Simulation summary

compound & symmetry & case & method & result & measured \\
\hline
BaAgNaSe2 & Cmme & - & HSE06 & calculated band gap 1.90 eV & - \\
C$_{8}$H$_{10}$N$_{2}$ & P2$_{1}$/c & - & optB88-vdW & calculated smallest direct gap 6.241 eV & - \\
Mo$_{2}$RuCo & P4/mmm & - & vdW-DF-cx & volume 13.6 Å³ per atom & - \\
Sr$_{2}$Mn$_{4}$PbSi$_{3}$ & Amm2 & - & PBEsol & formation energy -0.20 eV per atom & - \\
Fe3CoPtNi7 & Pmmm & - & MACE-MPA-0 (machine-learned potential) & volume 11.7 Å³ per atom & - \\
ordered Mn$_{3}$Al$_{0.5}$Ga$_{0.5}$ & P$\bar{4}$m2 & same cell size and shape as V$_{6}$AlGa & PBEsol+DMFT & largest lasting moment of a d shell in the paramagnet 2.735 μB; largest instantaneous moment of a d shell 3.163 μB & - \\
RuNiAl$_{2}$ & P4/mmm & - & optB86b-vdW & density of states within about 0.2 eV of the Fermi level 0.358 states/eV per atom; mean Fermi velocity 5.269 10⁵ m/s & - \\
β-lithium orthotantalate & - & P = 5 GPa & r2SCAN & lattice constant a 8.336 Å; lattice constant b 8.366 Å; lattice constant c 9.181 Å; density 6.198 g/cm³; mean distance to the nearest neighbour 1.960 Å; shortest distance from O to its first shell of neighbours 1.878 Å & Li3TaO4 (C2/c): a = 8.508, b = 8.516, c = 9.338 Å (diffraction, on the paper's own axes) \\
LaPdAuSn$_{2}$ & P4/nmm & - & PBEsol & density of states within about 0.2 eV of the Fermi level 0.398 states/eV per atom & - \\
bismuth selenochloride & P2$_{1}$/m & - & HSE06+D3 & calculated smallest direct gap 2.316 eV; median energy of the optical transitions 5.287 eV & - \\
WCo2Pt & P4/mmm & - & LDA & mean Fermi velocity 2.185 10⁵ m/s & - \\
Ru8Si & I4/mmm & -1.2% uniaxial strain along [110] & r2SCAN & density of states within about 0.2 eV of the Fermi level 0.879 states/eV per atom; energy relative to the unstrained cell 1.905 meV/atom; uniaxial stress, positive in tension -3.824 GPa & - \\
Zr6PtAl2 & P-62m & - & MACE-MPA-0 (machine-learned potential) & formation energy -0.49 eV per atom & - \\
Fe2P-type Pt2Ge & P-62m & - & LDA & formation energy -0.37 eV per atom & - \\
Rb$_{2}$CoF$_{6}$ & Fm$\bar{3}$m & - & AM05 & density of states within about 0.2 eV of the Fermi level 0.901 states/eV per atom; spin polarisation near the Fermi level -100 %; largest spin moment on one atom 0.819 μB & - \\
ordered Cd$_{0.25}$Hg$_{0.25}$Zn$_{0.5}$Se & Pm & - & GW (G0W0@PBEsol) & calculated band gap 1.02 eV & - \\